Computed values

CdAl2SnO6 in P-3m1, neutral Li interstitial, 30-atom cell, from the pure elements
functional: rev-vdW-DF2
formation enthalpy: -2.62 eV

AuIn2 in Fm-3m, (111) surface, 3.9 Å film
functional: PET-MAD-S 1.6 (machine-learned potential)
specific surface energy: 0.57 J/m2

trigonal hafnium tungsten carbide (HfWC) in P3m1, (11-20) surface, 7.7 Å film
functional: DFT-PBE
work function: 3.49 eV

tetragonal SrAgSeF in P4/nmm
functional: r²SCAN+D3(BJ)
remark: doubtful: it includes the strain energy of another functional's geometry
formation energy: -2.28 eV/atom

trigonal Hf2ZrC2N in P3m1, under +2.4% of biaxial strain in the (0001) plane
functional: LAK
near-Fermi-level density of states (DOS, window half-width ≈ 0.4 eV): 0.163 states/eV per atom

BiVC2 in P3m1, sheet, 2 layers
functional: DFT (LDA)
near-Fermi-level density of states (DOS, window half-width ≈ 0.2 eV): 0.506 states/eV per atom

orthorhombic titanium palladium silicide (TiPdSi2) in Pmn2_1, (100) surface, 9.8 Å film
functional: DFT (LDA)
remark: doubtful: it includes the strain energy of another functional's geometry
specific surface energy: 1.42 J/m2

cubic KRb2Bi intermetallic in F-43m
functional: DFT-r2SCAN
cell volume per atom: 43.3 Å³/atom

orthorhombic indium selenide (InSe) in Pnnm, (010) surface, 11.1 Å film
functional: PW91
remark: doubtful: it includes the strain energy of another functional's geometry
specific surface energy: 0.55 J/m2

monoclinic GeSn2S3Se3 in Cm, freestanding sheet, 2 layers
functional: PBE0@PBE
remark: doubtful
conduction band minimum below the vacuum level: 4.79 eV

rhombohedral PbCdSeTe(11-20) surface in R3m, 8.5 Å film
functional: rev-vdW-DF2
conduction band minimum below the vacuum level: 4.01 eV

Bi2S3 in C2/m
functional: rev-vdW-DF2
formation energy: -0.41 eV/atom
experiment: Bi2S3 (Pnma): formation enthalpy = -143.1 kJ/mol, or -0.2966 eV/atom (298 K, tabulated standard enthalpy of formation)